Simulation summary

Fe5VTi4 [P4/mmm]; r2SCAN meta-GGA; d(log moment)/d(log volume) 3.46; hydrostatic bulk modulus 100 GPa
Co3Ti2Ge [P63/mmc]; r2SCAN meta-GGA; d(log moment)/d(log volume) 23.4
FeB [I41/amd]; r2SCAN meta-GGA; d(log moment)/d(log volume) 1.26
CoFe2Zr3 [P4/mmm]; r2SCAN meta-GGA; d(log moment)/d(log volume) 5.63; hydrostatic bulk modulus 75.3 GPa
Zr2V3Ni [R-3m]; r2SCAN meta-GGA; d(log moment)/d(log volume) 31.0
Al3Mn [Pnma]; r2SCAN meta-GGA; d(log moment)/d(log volume) 1.12; hydrostatic bulk modulus 86.5 GPa
MnLaO3 [C2/c]; r2SCAN+U; d(log moment)/d(log volume) 0.25; hydrostatic bulk modulus 170 GPa; vs observed: MnLaO3 (Pnma): bulk modulus = 97 GPa (XRD equation of state)
CrVC [P21212]; r2SCAN meta-GGA; d(log moment)/d(log volume) 22.4
MnCrV4 [P4/mmm]; r2SCAN meta-GGA; d(log moment)/d(log volume) 36.3; hydrostatic bulk modulus 94.6 GPa